K3Ag3As2 (R-3m): theory against experiment

Volume: calculated: LDA 25.22 Å³/atom; TM 26.51 Å³/atom; HSE06 28.51 Å³/atom; PET-OMat-S (machine-learned potential) 28.99 Å³/atom; vdW-DF3-opt2 27.1 Å³/atom; r2SCAN 27.62 Å³/atom; PBEsol+D3 25.63 Å³/atom; PBE 28.74 Å³/atom; PBEsol 26.78 Å³/atom; HSEsol 27.18 Å³/atom; LAK 29.07 Å³/atom; r2SCAN+D4 27.16 Å³/atom; r2SCAN+rVV10 26.86 Å³/atom; r2SCAN-L 27.82 Å³/atom | experiment: 27.64 Å³/atom (diffraction)
Lattice constant c: calculated: r2SCAN 21.46 Å; HSE06 21.47 Å | experiment: 21.35 Å (diffraction)
Lattice constant a: calculated: HSE06 6.065 Å; r2SCAN 5.972 Å | experiment: 5.99 Å (diffraction)